Computed values

At the PW91 level, ilmenite-type potassium metaantimonate shows a calculated min. direct gap of 3.180 eV. At the GGA-PBE level, NbO<sub>5</sub>Ta (I4mm, No. 107) (P = 6 GPa) shows a calculated min. direct gap of 1.439 eV. At the r²SCAN level, AlIn<sub>2</sub>P<sub>3</sub> (P3m1, No. 156) shows a calculated min. direct gap of 1.558 eV. At the HSE03 level, Br<sub>2</sub>CdH<sub>2</sub>K<sub>2</sub> (P4/mmm, No. 123) shows a calculated min. direct gap of 3.520 eV. In the lab, ZrTiO4 (alloy, Pbcn) shows a band gap of 3.65 eV (diffuse reflectance at room temperature). At the HSE level, ZrTiO4 (P4/mmm) shows a calculated min. direct gap of 3.039 eV. According to LDA, S<sub>3</sub>Se<sub>2</sub>Zn<sub>5</sub> (R3m, No. 160) ((10-10)-plane biaxial strain: +3%) has a calculated min. direct gap of 1.048 eV. In the lab, Se (P3221) at ambient pressure shows a smallest direct gap of 1.95 eV (at an unstated temperature). At the r²SCAN+D3(BJ) level, trigonal Se (P3221) (at 2 GPa) shows a calculated min. direct gap of 0.872 eV. At the HSE03 level, O<sub>8</sub>Ti<sub>3</sub>Zr (P2, No. 3) (+1.6% strain along the [001] axis, no transverse cell relaxation) shows a calculated min. direct gap of 3.991 eV. At the rev-vdW-DF2 level, S<sub>2</sub>SnZn (R3m, No. 160) ((0001)-plane biaxial strain: -1.2%) shows a calculated min. direct gap of 1.199 eV. According to HSE06@PBE, CGe<sub>3</sub>Ru<sub>4</sub> (R3, No. 146) (+1.5% strain along the [0001] axis, no transverse cell relaxation) (remark: doubtful: the step to a band edge, which was taken from another method's bands, may not hold here) has a calculated min. direct gap of 0.557 eV. At the HSE06@PBE level, double perovskite barium zinc tungstate shows a calculated min. direct gap of 4.905 eV. According to HSE06@PBE, Bi<sub>2</sub>Na<sub>2</sub>SSe<sub>3</sub> (Imm2, No. 44) has a calculated min. direct gap of 0.991 eV. According to HSE06@PBE, B<sub>2</sub>NP (Cmm2, No. 35) has a calculated min. direct gap of 1.929 eV. At the GGA-PBE level, tetragonal PbTiO3 (P4mm) (on the lattice of BaTiO3) shows a calculated min. direct gap of 1.938 eV. At the HSE06@PBE level, PbSeSnTe (Pm, No. 6) (remark: doubtful: the step to a band edge, which was taken from another method's bands, may not hold here) shows a calculated min. direct gap of 0.395 eV. According to PBE+D3, Al<sub>3</sub>As<sub>5</sub>Ga<sub>2</sub> (I-4m2, No. 119) (P = 6 GPa) has a calculated min. direct gap of 1.440 eV.